SrCaNi4F12 in C2/m | BLYP (remark: doubtful) | electron effective mass 5.19 mₑ
ZnAgPd$_{2}$ in Fm-3m, cubic | DFT (r2SCAN) | density of electronic states g(E) within roughly 0.4 eV on either side of the Fermi level 0.220 states/eV per atom
ZnAgPd$_{3}$ in C2/m, monoclinic | DFT (PBEsol) | density of electronic states g(E) within roughly 0.4 eV on either side of the Fermi level 0.490 states/eV per atom
HgAg$_{2}$SiS$_{3}$Te in Cm, monoclinic | DFT (PBEsol) | B$_{0}$ 48 GPa
ordered Ga$_{0.5}$Al$_{0.5}$As in P3m1, trigonal, neutral Al vacancy (site 3 of 3), 36-atom cell, chemical potentials of the pure elements | DFT (r2SCAN) | defect formation enthalpy ΔH$_{f}$ 4.44 eV
PtSnS$_{2}$Se$_{2}$ in Cm, monoclinic, atomically thin sheet, layer count 4 | r2SCAN+D3(BJ)-ATM+SOC (remark: doubtful) | electron affinity χ 4.62 eV
KCsO(001) surface in C2/m, monoclinic, slab thickness = 13.5 Å | HISS+SOC | electron affinity χ 0.85 eV
Ge$_{5}$Si$_{7}$ in P2, monoclinic, neutral interstitial Li atom, supercell of 48 atoms, under germanium-rich conditions | WC (remark: doubtful: it includes the strain energy of another functional's geometry) | defect formation enthalpy ΔH$_{f}$ 0.09 eV
sodium tin bromide in Cmc2₁, free-standing 2D crystal, 1-layer slab | DFT-LDA | VBM depth below vacuum 6.67 eV
antiperovskite Sr$_{3}$NBi, Ge-for-N substitution, substituted fraction x = 1/7 | HISS (remark: doubtful) | calculated maximum bandgap in the neighbourhood of the Fermi energy 0.525 eV | total spin moment m$_{s}$ of the cell 1 μ_B | largest atomic spin magnetic moment 0.435 μ_B; vs expt.: undoped Sr3NBi (Pm-3m): band gap = 0.89 eV (powder, diffuse reflectance)
HgHI in P1, triclinic, atomically thin sheet, layer count 2 | r2SCAN+D3(BJ) | electron affinity χ 4.22 eV
AuPd$_{2}$Pt(11-20) surface in C2/m, monoclinic, slab thickness = 5.6 Å | hybrid DFT (HSE06) | calculated band gap E$_{g}$ 0.00 eV